{"compound": "Ga2TeS", "system": "2D slab", "method": "LDA", "remark": "doubtful", "ionization energy [eV]": 5.3}
{"compound": "HfSSe", "space_group": "P21/m, #11", "system": "2D slab, 1 layer", "method": "PBE+D3(BJ)", "cleavage energy [J m⁻²]": 0.4}
{"compound": "CuPt-ordered Ga2PAs", "space_group": "R3m, #160", "system": "(11-20) slab, 7.8 Å film", "method": "HSE06@PBE", "calculated energy band gap [eV]": 1.7, "expt.": "bulk GaP0.5As0.5 (alloy, F-43m): band gap 2.05 eV"}
{"compound": "Ti3Co3GeSi2", "space_group": "P31m, #157", "system": "Al(Si) defect, 1 in 6", "method": "TPSS", "remark": "doubtful: the average over energy may be far from the value at the Fermi level itself, and can even change the other way", "DOS near E_F (about ±0.4 eV) [states/eV per atom]": 0.689}
{"compound": "HfZr5N6", "space_group": "C2/m, #12", "system": "(010) slab, 14.5 Å film", "method": "PBEsol", "work function Φ [eV]": 2.9}
{"compound": "MoGeSi", "space_group": "Cmcm, #63", "system": "(001) slab, 9.3 Å film", "method": "PBE", "work function Φ [eV]": 4.2}
{"compound": "Hf3S5Se", "space_group": "R3, #146", "method": "r²SCAN", "remark": "doubtful: it includes the strain energy of another functional's geometry", "formation enthalpy [eV per atom]": -1.8}
{"compound": "SnP3", "space_group": "R-3m, #166", "system": "(10-11) slab, 16.3 Å film", "method": "r²SCAN", "remark": "doubtful: it includes the strain energy of another functional's geometry", "surface energy [J m⁻²]": 0.4}
{"compound": "HfSiO4", "space_group": "P-421m, #113", "method": "r²SCAN", "V/N [A^3/atom]": 10, "expt.": "HfSiO4 (I41/amd): volume 10.73 Å³/atom (diffraction)"}
{"compound": "In4AlAs2Sb3", "space_group": "Cm, #8", "system": "neutral Al(i) defect, 30-atom cell", "method": "PBEsol", "maximum displacement of a host atom from its unrelaxed position [angstrom]": 1.375}
{"compound": "TiWAl6", "space_group": "C2/m, #12", "method": "EAM (force field)", "remark": "doubtful: it relaxed to a cell whose proportions differ from the given one's by over 8%", "lowest optical phonon frequency at Γ (imaginary shown as negative) [cm-1]": 76.11}
{"compound": "TaNb3C4", "space_group": "Pm-3m", "system": "neutral Nb vacancy, 32-atom cell, from the pure elements", "method": "PW91", "remark": "doubtful: it includes the strain energy of another functional's geometry", "ΔE_f [eV]": 4.3}
{"compound": "Ag3Cd", "space_group": "P63/mmc, #194", "system": "(0001) slab, 7.1 Å film", "method": "PBE", "DOS near E_F (about ±0.2 eV) [states/eV per atom]": 0.310}
{"compound": "TiO2(B)", "system": "(110) slab, 10.7 Å film", "method": "Buckingham (force field)", "surface energy [J m⁻²]": 1.1, "expt.": "TiO2 (rutile, P42/mnm): mean surface energy 2.2 J/m² (anhydrous surface)"}
{"compound": "layered LiMoO2", "space_group": "R-3m", "system": "(11-20) surface, 8.3 Å film", "method": "PBEsol", "mean nearest-neighbour (NN) spacing [angstrom]": 2.000, "height difference between the highest and lowest nuclei in the film [angstrom]": 7.094, "minimum distance between any two atoms [angstrom]": 1.937}
{"compound": "Be3Ni", "space_group": "I4/mmm, #139", "system": "neutral V(Ni) defect, 36-atom cell", "method": "PBEsol", "DOS near E_F (about ±0.4 eV) [states/eV per atom]": 0.258}
{"compound": "Sn2GeSi5", "space_group": "Cm, #8", "system": "As(Si) defect (site 8 of 10), 1 in 30", "method": "r²SCAN", "remark": "doubtful", "substitutional energy [eV]": 0.2}
{"compound": "V4Co2Ni2Si3Ge", "space_group": "Fmm2, #42", "method": "PBE", "volumetric mass density [g/cc]": 6.036, "mean nearest-neighbour (NN) spacing [angstrom]": 2.340, "a-axis length [angstrom]": 7.735, "cell parameter along the b axis [angstrom]": 7.738, "unit-cell edge length c [angstrom]": 10.96, "average distance between Si and its 4 nearest neighbours [angstrom]": 2.356}
{"compound": "CdMgAl2Ga2O8", "space_group": "Imm2, #44", "method": "PBEsol", "electron effective mass m* [m₀]": 0.29}
{"compound": "SnSi3", "space_group": "P-3m1", "method": "PBE", "calculated highest occupied to lowest unoccupied eigenvalue gap [eV]": 0.000}
{"compound": "ScRh3B", "space_group": "R-3m, #166", "system": "Al(B) defect, 1 in 7", "method": "PBEsol", "substitutional energy [eV]": 3.2}
{"compound": "Co2ZrSi2", "space_group": "I4/mmm, #139", "system": "(100) slab, 7.4 Å film", "method": "PBEsol", "work function Φ [eV]": 4.6}
{"compound": "HfTiO4", "space_group": "P4/nbm, #125", "method": "PBEsol", "volumetric mass density [g/cc]": 7.859, "mean nearest-neighbour (NN) spacing [angstrom]": 1.916, "a-axis length [angstrom]": 5.028, "unit-cell edge length c [angstrom]": 4.854, "average distance between Ti and its 4 nearest neighbours [angstrom]": 1.865, "expt.": "HfTiO4 (Pbcn): density 7.21 g/cm³"}
{"compound": "beta-Ge3N4", "space_group": "P63/m", "system": "(0001) surface, 4.7 Å film", "method": "WC", "ionization energy [eV]": 6.1}
{"compound": "Pb3S2Se", "space_group": "P-3m1, #164", "system": "(11-20) slab, 6.4 Å film", "method": "PBE", "surface energy [J m⁻²]": 0.5}
{"compound": "RbBr", "space_group": "Pm-3m, #221", "method": "HSE06@PBE", "calculated smallest valence-to-conduction band gap at the same k-point [eV]": 5.799, "expt.": "RbBr (rocksalt, Fm-3m): band gap 7.4 eV"}
{"compound": "In3Al3As2Sb4", "space_group": "Cm, #8", "method": "PBE", "formation enthalpy [eV per atom]": -0.2}
{"compound": "orthorhombic LaLuO3", "system": "(100) slab, 8.8 Å film", "method": "PBE", "ionization energy [eV]": 5.1}
{"compound": "Ca2CuO3", "space_group": "Immm, #71", "system": "(001) slab, 6.0 Å film", "method": "optB88-vdW", "work function Φ [eV]": 2.8}
{"compound": "Mg2SiO4", "space_group": "Pbam, #55", "system": "(010) slab, 4.4 Å film", "method": "PBEsol", "mean nearest-neighbour (NN) spacing [angstrom]": 1.822, "height difference between the highest and lowest nuclei in the film [angstrom]": 3.037, "minimum distance between any two atoms [angstrom]": 1.753}
{"compound": "calcite CaCO3", "space_group": "R-3c", "system": "neutral Li interstitial, 40-atom cell", "method": "PBE0@PBE", "remark": "doubtful", "calculated maximum gap around the Fermi energy [eV]": 3.587}
{"compound": "B1 AlAs", "system": "(001) slab, 15.8 Å film", "method": "PBEsol", "DOS near E_F (about ±0.2 eV) [states/eV per atom]": 0.440}